[PET-MAD-S 1.6 (machine-learned potential)] NiSi in Pmmn, #59 (remark: without LO-TO splitting): highest optical phonon frequency at Γ = 368 cm-1 [measured: NiSi (Pnma): highest zone-centre phonon 398 cm⁻¹ (film, Raman scattering at room temperature)]